Simulation summary

When a (110)-oriented Sc5Ir4Ga surface (space group P4/mmm) (9.1-Å-thick slab) is calculated with DFT (PBEsol), the γ_surf is 1.74 J/m². When Cu3Nb2O8 (space group P-1) is calculated with HSE06 hybrid DFT (remark: not the ground state), the calculated band gap Eg is 2.92 eV. As measured, Cu3Nb2O8 (P-1) has a band gap of 2.5 eV (film, 145 nm, 295 K, UV-vis absorption edge). We ran DFT (PBEsol) on KNaPtAs2 (space group Cmcm) and found that its electronic DOS in a window of about ±0.4 eV centered on the Fermi energy is 0.190 states/eV per atom. We ran DFT (PBEsol) on Ba2Ag6As5 (space group I4/mmm) and found that its electronic DOS in a window of about ±0.4 eV centered on the Fermi energy is 0.259 states/eV per atom. We ran PET-OMAD-S (machine-learned potential) on YAg2GaAl (space group P4/nmm) and found that its elastic stiffness constant C44 is 44.72 GPa, its Voigt-Reuss-Hill Poisson ratio ν_VRH is 0.349, its speed of sound (longitudinal, polycrystalline) is 4.318 km s⁻¹, its polycrystalline transverse sound velocity is 2.079 km s⁻¹ and its Debye temperature (elastic) is 260.2 K. When a neutral Hg vacancy (next to 2 Se and 2 Te) in Hg3SSeTe (space group Imm2) (30-atom cell, from the pure elements) is calculated with DFT (PBEsol), the formation enthalpy is 1.38 eV. When Fe substituting for Mo (FeMo) (next to 12 Al) in TiMo2Al8 (space group Cm) (1 out of 10) is calculated with r2SCAN meta-GGA, the electronic DOS in a window of about ±0.4 eV centered on the Fermi energy is 0.414 states/eV per atom, the spin polarization P close to the Fermi level is 0.51 %, the total magnetic moment per cell is 2.252 μB and the largest on-site spin moment is 2.334 μB. When Sc substituting for Mg (site 2 of 2) in MgBiO3 (space group R3) (1 in 8) is calculated with DFT-LDA (remark: doubtful: it includes the strain energy of another functional's geometry), the substitution energy E_sub is -2.64 eV. When a neutral Th-on-Fe antisite in ThFe4P12 (space group Im-3) (34-atom cell, from the pure elements) is calculated with SevenNet-l3i5 (machine-learned potential), the formation enthalpy is 2.88 eV. We ran HSEsol on a (100)-oriented Ag3BrI2 surface (space group Imm2) (11.3-Å-thick slab) and found that its calculated band gap Eg is 2.57 eV. We ran DFT (PBEsol) on Ga2SSe2 (space group Cm) and found that its polycrystalline transverse sound velocity is 2.123 km s⁻¹ and its Debye temperature (elastic) is 244.8 K. We ran DFT-LDA on Ni3CuAl4 (space group Pmmm) and found that its electronic DOS in a window of about ±0.4 eV centered on the Fermi energy is 0.336 states/eV per atom. We ran AM05 on Fe substituting for Co (FeCo) (6-fold site) in Mg2LaCo9 (space group R-3m) (with 11.1% iron) and found that its electronic DOS in a window of about ±0.4 eV centered on the Fermi energy is 1.191 states/eV per atom, its spin polarization P close to the Fermi level is -57.75 %, its total magnetic moment per cell is 13.09 μB and its largest on-site spin moment is 2.273 μB. When Re substituting for Sb (site 2 of 3) in SbTe (space group P-3m1) (1 in 18) is calculated with optPBE-vdW, the calculated HOMO-LUMO energy gap ΔEHL is 0.000 eV. We ran HSE06 hybrid DFT on Zn2Sn2PBiSb2 (space group C2) (remark: doubtful: it includes the strain energy of another functional's geometry) and found that its ΔE_mix vs. C2 Zn2Sn2PSb3 and C2 Zn2Sn2PBi3 is -2.111 meV atom⁻¹. We ran PBEsol+DMFT on TaCrAlC (space group P-6m2) and found that its long-time d-shell moment in the paramagnet (maximum over sites) is 0.625 μB, its largest instantaneous d-shell magnetic moment is 2.057 μB and its quasiparticle mass renormalization is 1.530. We ran r2SCAN+rVV10 on the (010) surface of Cu2HgIn2S5 (space group Cm) (7.9 Å film) and found that its EA is 4.43 eV. We ran r2SCAN+D3(BJ) on P substituting for O (PO) (site 15 of 15) in Al10Ge2O19 (space group Cmc2_1) (1 out of 38) and found that its total magnetic moment per cell is 1 μB and its largest on-site spin moment is 0.398 μB. We ran DFT (PBEsol) on a (010)-oriented Ba2PtAs2 surface (space group C2/m) (8.5-Å-thick slab) and found that its electronic DOS in a window of about ±0.2 eV centered on the Fermi energy is 0.557 states/eV per atom. When tungsten tetraboride (space group P6_3/mmc) is calculated with DFT-LDA, the electronic DOS in a window of about ±0.4 eV centered on the Fermi energy is 0.105 states/eV per atom. When a (10-11)-oriented Pd8AuSn6 surface (space group R-3) (12.4-Å-thick slab) is calculated with DFT (PBEsol), the γ_surf is 1.17 J/m². We ran DFT (PBEsol) on Y2Ir3Ga (space group P6_3/mmc) (remark: without LO-TO splitting) and found that its maximum zone-center phonon frequency (no LO-TO splitting) is 259 1/cm. When a neutral S vacancy (site 1 of 3) in VSnS3Te (space group P3m1) (24-atom cell) is calculated with r2SCAN+D3(BJ) (remark: doubtful: the cell, or its vacuum, may be too small for this result), the electronic DOS in a window of about ±0.4 eV centered on the Fermi energy is 0.325 states/eV per atom, the spin polarization P close to the Fermi level is 21.50 %, the total magnetic moment per cell is 3.988 μB and the largest on-site spin moment is 1.682 μB. When As substituting for Sb (site 4 of 6) in In2GaAl3Sb6 (space group Pm) (1 in 24) is calculated with r2SCAN meta-GGA, the substitution energy E_sub is -0.40 eV. We ran r2SCAN meta-GGA on a (001)-oriented nickel monogermanide surface (space group P4/nmm) (19.2-Å-thick slab) (remark: doubtful) and found that its electronic DOS in a window of about ±0.2 eV centered on the Fermi energy is 0.474 states/eV per atom. When Ca4MgCo3S8 (space group Fmm2) is calculated with DFT (PBEsol), the formation energy from the elements is -1.23 eV/atom. When Bi substituting for Zn (BiZn) in 2H-zinc monosulfide (1 out of 18) is calculated with HSE12s, the calculated maximum bandgap in the neighbourhood of the Fermi energy is 2.167 eV, the calculated HOMO-LUMO energy gap ΔEHL is 0.000 eV, the total magnetic moment per cell is 1 μB and the largest on-site spin moment is 0.263 μB. Measurements on undoped ZnS (2H, P63mc) find a band gap of 3.91 eV (2 K, gap at Gamma). When a (001)-oriented La4Zn2O surface (space group I4/mmm) (7.3-Å-thick slab) is calculated with MACE-MPA-0 (machine-learned potential), the γ_surf is 0.63 J/m². We ran DFT (PBEsol) on a (001)-oriented MnAu5Cu6 surface (space group Immm) (5.9-Å-thick slab) and found that its magnetic moment is 0.34 μB per atom. We ran HSE06 hybrid DFT on Ag2CdGeTe2S2 (space group C2) and found that its mean Te–neighbor distance (4 nearest neighbors) is 2.739 Å and its mean S–neighbor distance (4 nearest neighbors) is 2.537 Å. We ran PET-OMat-S+D3(BJ) (machine-learned potential) on Ag substituting for Mg (AgMg) in MgCd2ZnTe4 (space group P1) (1 out of 4) and found that its substitution energy E_sub is 1.81 eV. When a (110)-oriented K2MnHgCl6 surface (space group P-1) (14.4-Å-thick slab) is calculated with r2SCAN meta-GGA (remark: not the ground state), the γ_surf is 0.09 J/m².